Calculated properties

When MgZr4N6 (space group C2/m) is calculated with HSE06, of the electrons alone, at long wavelengths, the optical birefringence is 0.275 and the n is 2.812. When ternary skutterudite Ge3Ir2Se3 (space group R-3) is calculated with r²SCAN, the mass per unit volume is 8.73 g cm⁻³, the decomposition energy (negative if stable) is -85 meV atom⁻¹ and the cohesive energy is 4.70 eV per atom. Measurements on IrGe1.5Se1.5 (alloy, skutterudite-type, ordered anions, R-3) find a density of 8.89 g/cm³ (298 K, X-ray density). We ran r2SCANh on Rb3Hf3Ge3TaO16 (space group R3m, no. 160) and found that its computed E_g^dir is 5.35 eV and its mass per unit volume is 4.43 g cm⁻³. When B2AsP (space group P-4m2, no. 115) is calculated with HSE06, the computed E_g^dir is 1.99 eV, the computed energy gap including spin-orbit interaction is 1.74 eV, the mass per unit volume is 4.22 g cm⁻³ and the decomposition energy (negative if stable) is 27 meV atom⁻¹. When NaSr2Zr2TaN6 (space group C2/m, no. 12) is calculated with HSE06, the magnetization M is 0.00 μB/atom. We ran r²SCAN on Ta2O3 (space group R-3, no. 148) and found that its magnetization M is 0.00 μB/atom. We ran r2SCAN+rVV10 on scandium oxybromide (space group Pnma, no. 62) and found that its rigidity modulus is 24 GPa and its modulus of elasticity is 59 GPa. When Cu2In2Se3S (space group C2, no. 5) is calculated with DD-RSH-CAM with spin-orbit coupling, the computed E_g is 1.16 eV. When CuInS0.5Se1.5 (alloy, I-42d) is measured, the band gap is 1.0 eV (film, spray pyrolysis). We ran r²SCAN on Ba4Bi3CdO12 (space group R-3c, no. 167) (wavelength: 555, thickness: 200) and found that its absolute reflectance anisotropy between polarizations at 555 nm is 1 points. When Mg11N (space group P-3m1, no. 164) is calculated with r²SCAN, the line resistivity at 8 nm linewidth and 300 K (square cross-section, r2SCAN) is 19.6 micro-ohm cm. When K2NiF5 (space group P4/mmm, no. 123) is calculated with r2SCAN+U, the lowest Γ-point optical phonon frequency across both magnetic orders is 93 cm^-1 and the Γ-point spin-phonon shift is 49 cm^-1. When HgZnSnTe4 (space group P-421m, no. 113) is calculated with r2SCAN+rVV10, the magnetization M is 0.00 μB/atom. We ran r2SCAN+U on Co3Mn5O16 (space group Cm, no. 8) (remark: without scattering by spins) and found that its r2SCAN+U phonon thermal conductivity in the a direction at 300 K from Boltzmann transport theory is 37.58 W m⁻¹ K⁻¹, its b-axis κ_L at 300 K from the phonon BTE with r2SCAN+U is 39.76 W m⁻¹ K⁻¹, its κ_L along c at 300 K (r2SCAN+U, phonon BTE) is 32.71 W m⁻¹ K⁻¹, its r2SCAN+U Boltzmann-transport lattice thermal conductivity κ_l along the highest-κ direction at 300 K is 39.76 W m⁻¹ K⁻¹ and its average κ_L at 300 K without isotope scattering (r2SCAN+U, phonon BTE) is 36.72 W m⁻¹ K⁻¹. We ran r²SCAN on Ag8SF6 (space group R-3, no. 148) and found that its magnetization M is 0.00 μB/atom. When cesium lead fluoride (space group P4mm, no. 99) is calculated with r2SCAN+rVV10, the average volume per atom is 21.9 Å³/atom. Experiment gives CsPbF3 (Pm-3m) a volume of 21.77 Å³/atom (diffraction). When Nb3InN (space group Cmcm, no. 63) is calculated with r²SCAN, the formation energy from the elements is -0.56 eV per atom.